Computed values

Formula; Space group; System; Theory; Remark; Result; observed
Co8Fe4Ga3Si; Pm-3m; -; PET-OMat-S (machine-learned potential); without LO-TO splitting; highest optical phonon frequency at Γ 328 cm-1; -
NiO8Sb2Ti; Cmmm; -; PBEsol; -; magnetic moment 0.17 μB per atom; -
Co2NiW; I-4m2; -; PBEsol; -; "electronic DOS in a window of about ±0.2 eV centered on the Fermi energy 1.122 states/eV per atom; mean Fermi speed 1.851 10⁵ m/s; spin polarization around the Fermi energy -42.89 %; max. atomic spin moment ms 0.554 Bohr magnetons"; -
Ge4NbRu5; P4/mmm; in the NbRu5Si4 lattice; r²SCAN+SOC; -; electronic DOS in a window of about ±0.2 eV centered on the Fermi energy 0.363 states/eV per atom; -
Ni6Ta7; R-3m; -; HSE12s; -; volume per atom 14.2 A^3/atom; -
AuCd4; I4/mmm; -; PBEsol; -; electronic DOS in a window of about ±0.2 eV centered on the Fermi energy 0.379 states/eV per atom; -
CuHfLiSn4Ti; Pmm2; -; r²SCAN; -; "ρ_calc 8.235 g/cm3; mean distance to the closest neighbouring atom 2.786 Å; a-axis length 4.103 Å; length of lattice vector b 4.122 Å; lattice constant c 9.199 Å; average distance from the Ti site to its 12 nearest neighbors 3.029 Å"; -
FeNi8Pt2; C2/m; -; PBEsol; -; "a-axis length 12.84 Å; length of lattice vector b 3.585 Å; lattice constant c 5.672 Å; ρ_calc 12.11 g/cm3; mean distance to the closest neighbouring atom 2.449 Å; β (conventional cell) 106.0 degrees"; -
wurtzite CdSe; -; strained +4.5% in shear between [0001] and [11-20]; HSE06; -; electron band mass 0.11 m0; unstrained CdSe (wurtzite, P63mc): electron mass = 0.13 m_e (300 K)
Ag2Al3Cu3Ni2; Cm; at 9 GPa; r²SCAN; -; electronic DOS in a window of about ±0.2 eV centered on the Fermi energy 0.355 states/eV per atom; -
Cd3Se2SnTe2; R3m; -; PBEsol; -; enthalpy of formation -0.37 eV atom⁻¹; -
InFeGaF6; C2; -; PET-OMat-S (machine-learned potential); without LO-TO splitting; highest optical phonon frequency at Γ 468 cm-1; -
In3Pu; Pm-3m; -; OFR2; -; "electronic DOS in a window of about ±0.4 eV centered on the Fermi energy 1.562 states/eV per atom; max. atomic spin moment ms 5.373 Bohr magnetons"; -
Li7Sn; P-1; -; r²SCAN; -; incompressibility 20 GPa; -
CaLaNi2Pb2; P-3m1; -; MACE-MPA-0 (machine-learned potential); -; "modulus of rigidity (Hill average) 25.27 GPa; VRH Young's modulus 66.74 GPa; elastic stiffness c11 115.0 GPa; elastic stiffness c12 77.13 GPa; elastic stiffness c13 39.44 GPa; elastic stiffness c33 64.39 GPa"; -
Mg5CdS2Se4; P1; -; PET-MAD-S 1.6 (machine-learned potential); -; volume per atom 25.5 A^3/atom; -
Ir5Ni3; I-4m2; -1.6% (001) biaxial strain; r²SCAN; -; perpendicular strain ε⊥ along the (001) normal 1.699 %; -
Co4Mn3Si; I4/mmm; -; PET-OMat-S (machine-learned potential); -; incompressibility 212 GPa; -
trirutile-type MgO6Ta2; -; +3% uniaxial deformation along [110], cell otherwise fixed; HSE06; -; computed E_gap 4.36 eV; MgO6Ta2 (P42/mnm): optical gap = 4.28 eV (at an unstated temperature, from the absorption edge in transmission, on a single crystal)
CoFeGeRe; F-43m; -; MACE-MPA-0 (machine-learned potential); -; lowest q = 0 optical phonon frequency ν_opt (minus sign if imaginary) 81.16 cm-1; -
Ge2Hf2Ti; P4/mbm; -; BEEF-vdW; -; electronic DOS in a window of about ±0.2 eV centered on the Fermi energy 0.858 states/eV per atom; -
PS2; P-3m1; -; rev-vdW-DF2; -; enthalpy of formation -0.15 eV atom⁻¹; -
CaAs; P63/mmc; started as NiAs type; PBEsol; -; "electronic DOS in a window of about ±0.2 eV centered on the Fermi energy 0.699 states/eV per atom; mean Fermi speed 5.012 10⁵ m/s; energy per atom referenced to the P-62m structure 296.3 meV/atom"; -
triclinic CuWO4; P-1; +1.2% biaxial strain in the (001) plane; r²SCAN; -; "a-axis length 4.748 Å; length of lattice vector b 4.955 Å; lattice constant c 5.814 Å; ρ_calc 7.647 g/cm3; mean distance to the closest neighbouring atom 1.858 Å; shortest center-to-vertex distance in the W coordination polyhedron 1.788 Å"; "CuWO4 (P-1): a = 4.71, b = 5.845, c = 4.888 Å (on the paper's own axes); unstrained CuWO4 (P-1): density = 7.5 g/cm³ (298 K)"